hexagonal Mn3Ru3AsP2 (#174), fixed Mn3Ni3AsP2 cell by DFT-PBEsol => electronic density of states near the Fermi level (within about 0.2 eV) 0.923 states/eV per atom, spin polarization near the Fermi level 10.53 %, highest spin moment of any atom 2.390 μB
orthorhombic SrAg2Hg (#63), under uniaxial strain of +3.6% in the [001] direction by r2SCAN+SOC => electronic density of states near the Fermi level (within about 0.2 eV) 0.411 states/eV per atom
AuGa3 (Amm2) by r2SCAN+SOC => electronic density of states near the Fermi level (within about 0.2 eV) 0.322 states/eV per atom, average electron speed at the Fermi level 11.06 10⁵ m/s
HfMoN2 (P-6m2), +2% biaxial strain in the (0001) plane, other dimensions held by DFT-PBEsol => electronic density of states near the Fermi level (within about 0.2 eV) 0.643 states/eV per atom, strain energy per atom 17.79 meV/atom, average in-plane stress (σ_xx + σ_yy)/2 (tensile > 0) 12.86 GPa
orthorhombic PdNiGe2 (#31), under uniaxial strain of -1% in the [001] direction by DFT-PBE => electronic density of states near the Fermi level (within about 0.2 eV) 0.322 states/eV per atom, strain energy per atom 0.445 meV/atom, uniaxial tensile stress (negative in compression) -0.981 GPa
trigonal InBSb2 (#156) by DFT-PBEsol => electronic density of states near the Fermi level (within about 0.2 eV) 0.248 states/eV per atom, average electron speed at the Fermi level 5.119 10⁵ m/s
hexagonal TiHfSi (#194), ε_biax = -1.2% in the (0001) plane by DFT (r2SCAN) (remark: doubtful) => electronic density of states near the Fermi level (within about 0.2 eV) 0.305 states/eV per atom
tetragonal MoGeSi (#107) by r2SCAN+rVV10 => electronic density of states near the Fermi level (within about 0.2 eV) 0.085 states/eV per atom
1T-PtSe2, ε_biax = -2% in the (0001) plane by DFT (LDA) => electronic density of states near the Fermi level (within about 0.2 eV) 0.253 states/eV per atom, average electron speed at the Fermi level 4.725 10⁵ m/s, strain energy per atom 10.67 meV/atom, average in-plane stress (σ_xx + σ_yy)/2 (tensile > 0) -4.332 GPa
PdAuGe2 (Pmn21) by DFT (r2SCAN) => electronic density of states near the Fermi level (within about 0.2 eV) 0.370 states/eV per atom
hexagonal Au2In (#194) by DFT (r2SCAN) => electronic density of states near the Fermi level (within about 0.2 eV) 0.248 states/eV per atom
rhombohedral PtNi3Al4 (#146), fixed PtNi3Si4 cell by DFT-PBE (remark: doubtful) => electronic density of states near the Fermi level (within about 0.2 eV) 0.238 states/eV per atom
tetragonal BaRu2P2 (#139) by DFT (LDA) => electronic density of states near the Fermi level (within about 0.2 eV) 0.338 states/eV per atom
cubic In2O (#224) by revPBE => electronic density of states near the Fermi level (within about 0.2 eV) 0.538 states/eV per atom
monoclinic AlSn (#12) by DFT (r2SCAN) => electronic density of states near the Fermi level (within about 0.2 eV) 0.506 states/eV per atom
1T-TiSe2 by PBE+D3(BJ) => electronic density of states near the Fermi level (within about 0.2 eV) 0.313 states/eV per atom, average electron speed at the Fermi level 4.188 10⁵ m/s, directionally averaged bare plasma frequency 2.815 eV, basal-plane Drude plasma energy ħω_p 3.093 eV, ω_p ∥ c 2.155 eV, direction-averaged resistivity scaling figure of merit (ρ_0λ) 30.22 10⁻¹⁶ Ω m²; vs experiment: plasma energy 0.992 eV (single crystal, in the basal plane, 300 K, Drude-Lorentz fit to infrared reflectance)
tetragonal ordered AlAs0.5Sb0.5 (#123), under 1 GPa pressure by DFT-PBEsol => electronic density of states near the Fermi level (within about 0.2 eV) 0.511 states/eV per atom
cubic perovskite BaRuO3 (#221) by optB88-vdW => electronic density of states near the Fermi level (within about 0.2 eV) 0.659 states/eV per atom, spin polarization near the Fermi level 1.21 %, highest spin moment of any atom 0.865 μB
monoclinic HfTaPd2Si4 (#6), ε_biax = +1% in the (100) plane by DFT (LDA) => electronic density of states near the Fermi level (within about 0.2 eV) 0.307 states/eV per atom
NbTe2, nanosheet, fixed VTe2 cell by DFT-PBE => electronic density of states near the Fermi level (within about 0.2 eV) 0.753 states/eV per atom
W3Mo2 (Fmmm) by revTPSS => electronic density of states near the Fermi level (within about 0.2 eV) 0.497 states/eV per atom
rock salt LuS (#225) by r2SCAN+rVV10 => electronic density of states near the Fermi level (within about 0.2 eV) 0.390 states/eV per atom, average electron speed at the Fermi level 9.969 10⁵ m/s
InGaSe3 (R32) by AM05 => electronic density of states near the Fermi level (within about 0.2 eV) 0.140 states/eV per atom
Pd3Ru2NiSi3 (Pm) by vdW-DF-C09 => electronic density of states near the Fermi level (within about 0.2 eV) 0.594 states/eV per atom